Simulation summary

Zn₂SSe (No. 156); PBEsol; cell parameter a 3.875 Å; lattice parameter c 6.370 Å; ρ_calc 4.847 g/cc; ⟨d_NN⟩ 2.348 Å; shortest Se–X distance (X in the first shell) 2.409 Å; longest Se bond length in the first coordination shell 2.443 Å
GaAl3N4 (P-4m2), +2% uniaxial strain along [001]; PBEsol; cell parameter a 3.098 Å; lattice parameter c 8.971 Å; ρ_calc 3.986 g/cc; ⟨d_NN⟩ 1.905 Å; shortest Al–X distance (X in the first shell) 1.896 Å; longest Al bond length in the first coordination shell 1.904 Å
CaCN2 (R-3m); PBEsol; cell parameter a 3.653 Å; lattice parameter c 14.78 Å; ρ_calc 2.336 g/cc; ⟨d_NN⟩ 1.536 Å; shortest C–X distance (X in the first shell) 1.235 Å; longest C bond length in the first coordination shell 1.235 Å [lab value: a = 3.701, c = 14.714 Å (diffraction), density 2.29 g/cm³ (given as specific gravity)]
α-ditantalum carbide, (0001) biaxial strain, ε = -2.4%; PBEsol; cell parameter a 3.021 Å; lattice parameter c 4.992 Å; ρ_calc 15.74 g/cc; ⟨d_NN⟩ 2.157 Å; shortest C–X distance (X in the first shell) 2.157 Å; longest C bond length in the first coordination shell 2.157 Å [lab value: unstrained Ta2C (P-3m1): a = 3.097, c = 4.94 Å, density 15.1 g/cm³ (298 K)]